Simulation summary

BaCaZrTiO6 in F-43m by GGA-PBEsol => mean electron effective mass 0.57 electron masses
Co2TiZrSb2 in P-4m2 by PET-OMat-S+D3(BJ) (machine-learned potential) => elastic constant C44 67.08 GPa, Poisson's ratio (Hill average) 0.264, longitudinal speed of sound in a polycrystal 5.668 km/s, transverse speed of sound in a polycrystal 3.209 km/s, elastic Debye temperature 410.4 K
InAuTe2 in R-3m by GGA-PBEsol => volume 25.8 Å³ per atom
Ca2AsH in P-6m2, at a pressure of 6 GPa by GGA-PBEsol => volume 24.4 Å³ per atom
NiCoFe3 in R3m by MEAM (force field) => volume 11.5 Å³ per atom
beryllium monoxide in F-43m by HSE => calculated smallest direct gap 9.320 eV [lab value: BeO (wurtzite, P63mc): band gap = 10.6 eV]
AgNi in P-6m2 by GGA-PBEsol => formation energy 0.28 eV per atom
SnSSe, nanosheet, uniaxially strained in-plane by -1.5%, normal to a shortest lattice vector by GGA-PBE (remark: doubtful) => electron affinity 5.48 eV